Y2BaSe3 (space group No. 164), C2/m site ordering by HSE06 → calculated E_gap 0.0 eV
Fe2La2O3S2 (space group No. 139) by PBEsol → average DOS within approximately ±0.2 eV of the Fermi level 0.509 states/eV per atom, maximum atom-resolved spin moment 3.033 Bohr magnetons; vs measured: ordered moment 3.3 μB (anti-Sr2MnO2Mn2Sb2 type, tetragonal, for Fe, 1.8 K, neutron powder diffraction)
TaMoTiC3 (space group No. 156), -3% [0001] uniaxial strain by r2SCAN → length of lattice vector a 3.131 Å, unit-cell parameter c 7.365 Å, crystal density 9.584 g/cm³, mean nearest-neighbour (NN) spacing 2.177 Å, shortest Mo nearest-neighbour distance 2.178 Å, longest Mo bond length in the first coordination shell 2.191 Å
YTi2Co3 (space group P4/mmm), on the lattice of YHf2Co3 by PBEsol+DMFT → largest screened d-shell local moment in the paramagnetic phase 0.457 Bohr magnetons, largest instantaneous d-shell magnetic moment 1.624 Bohr magnetons, ratio of the quasiparticle effective mass to the band mass 1.616
Zn4PbSe5 (space group No. 139) by PBEsol → average DOS within approximately ±0.2 eV of the Fermi level 0.175 states/eV per atom
FeV3 (space group No. 223), in the unit cell of V3Rh by PBEsol (remark: doubtful) → average DOS within approximately ±0.2 eV of the Fermi level 0.848 states/eV per atom
ordered Ga0.875Al0.125N (space group No. 8), at 4 GPa by r2SCAN → hole effective mass (harmonic mean over directions) 0.583 m0
Sc3O (space group P6322) by r2SCAN → calculated E_gap 0.0 eV
andalusite (Al2SiO5), at 8 GPa by PBEsol → electron effective mass 0.46 m0
WIr3Co2 (space group C2/m) by MACE-MPA-0 (machine-learned potential) (remark: without LO-TO splitting) → highest-frequency Γ mode without LO–TO splitting 182 cm-1
MgTiCl6 (space group R-3) by MS2 → calculated E_gap 2.3 eV
SnTa3C (space group No. 63) by PBEsol → incompressibility 192 GPa
CuSc5Se6S2 (space group No. 160), biaxially strained by -0.5% in the (0001) plane by r2SCAN → calculated E_gap 1.2 eV
ordered Ba0.5Sr0.5ZrO3 (space group No. 38), biaxially strained by +1% in the (100) plane by PBEsol → longest Ba bond length in the first coordination shell 3.084 Å, strain component in the direction normal to (100) -0.536 %
NiPtCo2Ru4 (space group No. 38) by PET-OMat-S (machine-learned potential) → enthalpy of formation 0.1 eV per atom
Al4V (space group No. 229) by r2SCAN → net spin moment 0.2 μB per atom